First-principles data

α-TiNBr [Pmmn] by PBE+D3(BJ) → a 3.347 angstrom, lattice constant b 3.925 angstrom, c 8.265 angstrom, crystal density 4.336 g/cc, ⟨dNN⟩ 2.199 angstrom, shortest Ti–neighbor distance in the first coordination shell 2.000 angstrom; vs expt.: a = 3.349, b = 3.927 Å (quoted experiment, on the paper's own axes)
KBiHf₂O₆ [P4/mmm] by PBEsol → a 4.092 angstrom, c 8.215 angstrom, crystal density 8.465 g/cc, ⟨dNN⟩ 2.207 angstrom
ordered TiTa₀.₅Nb₀.₅N₂ [P2/m], under an applied pressure of 8 GPa by PBE → a 5.254 angstrom, lattice constant b 3.027 angstrom, c 5.295 angstrom, crystal density 8.891 g/cc, ⟨dNN⟩ 2.129 angstrom, shortest Nb–neighbor distance in the first coordination shell 2.193 angstrom
Nb₄Fe₂C [Fd3̄m] by PBE → a 11.76 angstrom
ordered Al₂Mg₀.₅Zn₀.₅O₄ [F4̄3m], ε_biax = -2% in the (111) plane by PBE → a 8.092 angstrom, crystal density 4.084 g/cc, ⟨dNN⟩ 1.918 angstrom, shortest Al–neighbor distance in the first coordination shell 1.904 angstrom, maximum first-shell Al–neighbour separation r_max 1.928 angstrom, out-of-plane strain normal to (111) 1.038 %
ordered MnSe₀.₇₅Te₀.₂₅, two-dimensional (2D) nanosheet, -0.75% uniaxial strain along the shortest lattice vector by PBEsol → a 3.604 angstrom, lattice constant b 7.044 angstrom, ⟨dNN⟩ 2.367 angstrom, thickness between the outermost atoms 3.328 angstrom, shortest Se–neighbor distance in the first coordination shell 2.338 angstrom, maximum first-shell Se–neighbour separation r_max 2.362 angstrom
CdHfSi₂O₇ [C2], ε_biax = -1.6% in the (100) plane by PBEsol → a 6.874 angstrom, lattice constant b 8.426 angstrom, c 4.659 angstrom, crystal density 5.774 g/cc, ⟨dNN⟩ 1.717 angstrom, shortest Cd–neighbor distance in the first coordination shell 2.199 angstrom
Bi₂TeI [R3̄m], ε_biax = -0.75% in the (0001) plane by PBE+D3(BJ) → a 4.362 angstrom, c 53.04 angstrom, crystal density 7.666 g/cc, ⟨dNN⟩ 3.101 angstrom, shortest I–neighbor distance in the first coordination shell 3.274 angstrom, maximum first-shell I–neighbour separation r_max 3.274 angstrom; vs expt.: unstrained Bi2TeI (R-3m): a = 4.38 Å (XRD)
ordered Sn₀.₇₅Si₀.₂₅Se₂ [P3̄m1] by PBE+D3(BJ) → a 3.742 angstrom, c 24.04 angstrom, crystal density 5.786 g/cc, ⟨dNN⟩ 2.666 angstrom, shortest Se–neighbor distance in the first coordination shell 2.559 angstrom, maximum first-shell Se–neighbour separation r_max 2.702 angstrom
WTiO₄ [C2/m], ε_biax = -0.5% in the (001) plane by PBE → a 9.878 angstrom, lattice constant b 3.802 angstrom, c 7.961 angstrom, crystal density 6.960 g/cc, ⟨dNN⟩ 1.960 angstrom, shortest Ti–neighbor distance in the first coordination shell 1.928 angstrom
BaNiOSe [Cmcm], -1% uniaxial strain along [100] by PBE → a 4.064 angstrom, lattice constant b 12.92 angstrom, c 6.228 angstrom, crystal density 5.911 g/cc, ⟨dNN⟩ 2.281 angstrom, shortest Se–neighbor distance in the first coordination shell 2.342 angstrom
RuCo₂NiSi₈ [P4/mmm], under an applied pressure of 4 GPa by PBEsol → a 5.319 angstrom, c 5.476 angstrom, crystal density 5.385 g/cc, ⟨dNN⟩ 2.302 angstrom
HfTiNbN₃ [P3m1] by LDA → a 3.072 angstrom, c 7.501 angstrom, crystal density 9.786 g/cc, ⟨dNN⟩ 2.151 angstrom
Be₈ErV₄ [I4/mmm] by PBE → a 8.658 angstrom, c 4.279 angstrom
SrCuOS [Pm], -3% uniaxial strain along [100] by LDA → a 6.185 angstrom, lattice constant b 3.394 angstrom, c 6.502 angstrom, crystal density 4.988 g/cc, ⟨dNN⟩ 2.105 angstrom, shortest S–neighbor distance in the first coordination shell 2.140 angstrom
TaTi₃Se₈ [P3̄m1] by PBE+D3(BJ) → a 3.472 angstrom, c 23.66 angstrom, crystal density 6.429 g/cc, ⟨dNN⟩ 2.554 angstrom
Ag₂Cr₃TaO₈ [P6₃mc] by PBE+U → a 6.257 angstrom, c 10.03 angstrom
FeB2O4 [C2/c] by PBE+U → a 9.693 angstrom, lattice constant b 5.706 angstrom, c 4.480 angstrom, lattice angle β of the conventional cell 108.9 deg
AlB₂N₃ [P3m1] by PBE+D3(BJ) → a 2.692 angstrom, c 19.50 angstrom, crystal density 2.459 g/cc, ⟨dNN⟩ 1.593 angstrom
CaMgB₈ [Pmn2₁] by PBE → a 4.392 angstrom, lattice constant b 5.415 angstrom, c 7.924 angstrom, crystal density 2.658 g/cc, ⟨dNN⟩ 1.876 angstrom
Y2Se2Te [I-4m2], at 6 GPa by PBEsol → a 4.148 angstrom, c 17.28 angstrom, crystal density 5.176 g/cc, ⟨dNN⟩ 2.703 angstrom, shortest Se–neighbor distance in the first coordination shell 2.621 angstrom, maximum first-shell Se–neighbour separation r_max 2.718 angstrom
VSnS4 [Cmmm], at 1.5 GPa by PBEsol → a 7.983 angstrom, lattice constant b 8.011 angstrom, c 3.721 angstrom, crystal density 4.158 g/cc, ⟨dNN⟩ 2.361 angstrom, shortest Sn–neighbor distance in the first coordination shell 2.509 angstrom
Ti2SiPb [P-6m2], -0.5% biaxial strain in the (0001) plane by PBEsol → a 3.454 angstrom, c 7.400 angstrom, crystal density 7.190 g/cc, ⟨dNN⟩ 2.615 angstrom, shortest Ti–neighbor distance in the first coordination shell 2.497 angstrom, maximum first-shell Ti–neighbour separation r_max 2.497 angstrom
cubic Laves phase YAl₂ by PBE → a 7.874 angstrom, crystal density 3.888 g/cc, ⟨dNN⟩ 2.944 angstrom, shortest Al–neighbor distance in the first coordination shell 2.784 angstrom, maximum first-shell Al–neighbour separation r_max 2.784 angstrom; vs expt.: a = 7.863 Å (powder XRD), density = 3.933 g/cm³ (X-ray density)
NaYF₂I₂ [R3m] by PBE+D3(BJ) → a 4.148 angstrom, c 30.97 angstrom, crystal density 4.358 g/cc, ⟨dNN⟩ 2.566 angstrom
TiNbAlC [P3̄m1] by r2SCAN → a 3.078 angstrom, c 13.86 angstrom, crystal density 5.248 g/cc, ⟨dNN⟩ 2.329 angstrom, shortest Ti–neighbor distance in the first coordination shell 2.115 angstrom, maximum first-shell Ti–neighbour separation r_max 2.115 angstrom
Cs2PbSnI6 [P4/m], -3% biaxial strain in the (001) plane by PBEsol → a 8.303 angstrom, c 6.411 angstrom, crystal density 5.084 g/cc, ⟨dNN⟩ 3.230 angstrom, shortest Cs–neighbor distance in the first coordination shell 3.804 angstrom, maximum first-shell Cs–neighbour separation r_max 4.152 angstrom
Ag₂GeO₂ [C2/c] by PBEsol → a 8.026 angstrom, lattice constant b 8.545 angstrom, c 5.529 angstrom, crystal density 7.079 g/cc, ⟨dNN⟩ 1.997 angstrom, lattice angle β of the conventional cell 127.6 deg
tetragonal TlInSe₂ [I4/mcm] by r2SCAN → a 8.178 angstrom, c 6.902 angstrom, crystal density 6.866 g/cc, ⟨dNN⟩ 2.830 angstrom; vs expt.: a = 8.084, c = 6.844 Å (TlSe type, 298 K, X-ray powder diffraction), density = 7.18 g/cm³ (tetragonal, single crystal, 293 K)
CuMnSb [I-4m2], -2% biaxial strain in the (001) plane by PBE → a 4.234 angstrom, c 6.216 angstrom, crystal density 7.159 g/cc, ⟨dNN⟩ 2.626 angstrom, shortest Sb–neighbor distance in the first coordination shell 2.626 angstrom, maximum first-shell Sb–neighbour separation r_max 2.626 angstrom
PbCd₃Se₂Te₂ [Pm] by PBE → a 7.823 angstrom, lattice constant b 4.600 angstrom, c 15.79 angstrom, crystal density 5.633 g/cc, ⟨dNN⟩ 2.772 angstrom, lattice angle β of the conventional cell 96.65 deg
TiCoAl₂ [Fm3̄m], under an applied pressure of 4.5 GPa by PBEsol → a 5.946 angstrom, crystal density 5.080 g/cc, ⟨dNN⟩ 2.575 angstrom, average nearest-neighbor distance at the 8-coordinate Co site 2.575 angstrom